Computed values

Crystal	Space group	System	Functional	Remark	Computed Eg [eV]	observed
Pt2Al3	P-3m1	biaxially strained by -1.6% in the (0001) plane	optB86b-vdW	-	0.00	-
SbTaAs2Cl2	P-6m2	-	vdW-DF-cx	-	0.00	-
FeSi-type RuSi	-	biaxially strained by +2% in the (001) plane	HSE06 hybrid DFT	doubtful: the step to a band edge, which was taken from another method's bands, may not hold here	0.47	unstrained RuSi (P213): band gap = 0.31 eV (activated resistivity)
ordered Ba0.5Sr0.5ZrO3	Amm2	-	GW (G0W0 from PBE)	-	4.72	-
Ge3Si3N8	Pm	-1.5% biaxial strain in the (100) plane, other dimensions held	HSE06@PBE	-	5.16	-
Li2GeWO6	R-3	biaxially strained by +3.6% in the (10-10) plane	HSE06@PBE	-	3.87	-
Ir2PtNiAl4	Pm	on the lattice of Ir2PtNiSi4	optB88-vdW	-	0.00	-
MoRuN	I-4m2	-	AM05	-	0.00	-
ordered Ta0.5Nb0.5WS2Se2	P-6m2	-	HSE06 hybrid DFT	-	0.00	-
Sr2TiNbO6	P4/mmm	uniaxially strained by +0.8% along [110]	LDA+U	-	0.00	-
SiGe2N4	Pm	-	HSE06@PBE	-	4.17	-
ordered Zr0.5Ti0.5N	R-3m	biaxially strained by -1% in the (0001) plane	DFT-LDA	-	0.00	-
ordered Mn3Sn0.5Ge0.5C	P4/mmm	biaxially strained by -3% in the (001) plane	DFT (PBEsol)	-	0.00	-
Cs2SnI6	Fm-3m	-	HSEsol	-	0.90	-
ordered Sc0.5In0.5N	P-3m1	-	PBE0	-	2.48	-
LiFeF3	Cmc2_1	biaxially strained by -1.2% in the (001) plane	DFT (PBEsol)	doubtful: the gap is so narrow that the bands may be crossed or inverted	0.08	-